First-principles data

DFT (r2SCAN) gives monoclinic Ca3MgMo4O16 in C2, No. 5 (applied [001]–[010] shear of +4.5%) a total energy per atom referenced to zero strain of -1.140 meV/atom and a shear stress τ of -0.268 GPa.

PBEsol+DMFT predicts that monoclinic ordered LuTa0.5Nb0.5O4 in P2, No. 3 (lattice fixed to that of Gd2TaNbO8) has a largest lasting magnetic moment of any d shell in the paramagnetic regime of 0.031 Bohr magnetons and a maximum short-time (τ = 0) d-shell moment of 1.363 Bohr magnetons.

HSE12s predicts that trigonal Hf7N4Ta in P3m1, No. 156 has a V/N of 15.2 A^3/atom.

DFT (r2SCAN) predicts that cubic GaRhV6 in Pm-3, No. 200 has a ρ_calc of 7.404 g/cm³, a mean nearest-neighbour (NN) spacing of 2.429 Å, a lattice constant a of 4.751 Å and an average distance from the Rh site to its 12 nearest neighbors of 2.651 Å.

HSE06+D3 gives monoclinic Ge2H4O2SSe in Pc, No. 7 (at 1 GPa) a V/N of 14.1 A^3/atom.

MACE-MPA-0 (machine-learned potential) gives orthorhombic CoGeSi in Pnma, No. 62 a V/N of 14.4 A^3/atom.

PET-OMat-S+D3(BJ) (machine-learned potential) predicts that orthorhombic O3SnSr in Pnma, No. 62 (applied [001]–[010] shear of +5.4%) has a total energy per atom referenced to zero strain of 9.512 meV/atom and a shear stress τ of 4.170 GPa.

MACE-MPA-0 (machine-learned potential) predicts that cubic SrVO3 in Pm-3m has a V/N of 12.1 A^3/atom. In experiments on it, the volume is 11.33 Å³/atom (diffraction).

DFT (PBEsol) gives tetragonal Al4Co5Ge in P4/mmm, No. 123 a lowest optical phonon frequency at Γ (imaginary shown as negative) of 90.80 cm-1.

DFT (LDA) gives hexagonal AlB2 in P6/mmm, No. 191 a V/N of 8.3 A^3/atom.

DFT (PBEsol) gives InAlNSb in P21/m a lowest optical phonon frequency at Γ (imaginary shown as negative) of 21.07 cm-1.

vdW-DF-C09 predicts that Pt2VNiGe2 in P-4m2 has a magnetic moment of 0.27 μB/atom.

DFT (PBEsol) gives tetragonal NbPd in P4/nmm, No. 129 (remark: without LO-TO splitting) a highest-frequency Γ mode without LO–TO splitting of 234 cm-1.

PET-OMat-S (machine-learned potential) gives monoclinic PtSeTl in C2/m, No. 12 a heat of formation of -0.35 eV/atom.

DFT (LDA) gives trigonal Se7Sn5 in P-3m1, No. 164 (lattice fixed to that of Sn5Te7) a D(E) averaged from about 0.4 eV below to about 0.4 eV above EF of 0.439 states/eV per atom.

DFT (PBEsol) predicts that monoclinic O2Ru in C2/m, No. 12 (+1% (001) biaxial strain) has a calculated energy gap of 0.00 eV. When unstrained O2Ru (P42/mnm) is measured, the band gap is 0 eV (a metal, no gap).

DFT (PBEsol) gives tetragonal Ag5Ti2 in I4/mmm, No. 139 a heat of formation of -0.04 eV/atom.

DFT (LDA) predicts that trigonal CuNi in P3m1, No. 156 (at 4 GPa) has a V/N of 10.3 A^3/atom.

DFT (r2SCAN) predicts that tetragonal Se4Zr5 in I4/m, No. 87 (ε_[110] = -1%, uniaxial) has a unit cell dimension c of 3.671 Å, a ρ_calc of 6.429 g/cm³, a mean nearest-neighbour (NN) spacing of 2.775 Å, a shortest bond length from Se to its first coordination sphere of 2.758 Å, a largest Se–ligand distance in the first coordination shell of 2.880 Å and an avg. transverse strain εT of 0.332 %.

DFT (PBEsol) gives orthorhombic Se2Zr in Pca21, No. 29 (remark: without LO-TO splitting) a highest-frequency Γ mode without LO–TO splitting of 245 cm-1.

MS0 gives C26H16Te2 in P21/c (remark: doubtful) a conduction-band effective mass of 1.66 mₑ.

DFT (r2SCAN) predicts that hexagonal AuIn2Ni3 in P6/mmm, No. 191 ((0001) in-plane biaxial strain of -2.4%, no out-of-plane cell relaxation) has a D(E) averaged from about 0.2 eV below to about 0.2 eV above EF of 0.745 states/eV per atom, a total energy per atom referenced to zero strain of 20.43 meV/atom and a ⟨σ∥⟩ (tension positive) of -8.712 GPa.

DFT (LDA) gives monoclinic CH4N2Te in P21/c, No. 14 (remark: doubtful: it includes the strain energy of another functional's geometry) a heat of formation of -0.17 eV/atom.

HISS predicts that monoclinic Co4FePt8 in C2/m, No. 12 (at 8 GPa) has a D(E) averaged from about 0.4 eV below to about 0.4 eV above EF of 0.330 states/eV per atom, a near-EF spin polarization of -24.06 % and a largest atomic spin magnetic moment of 3.482 Bohr magnetons.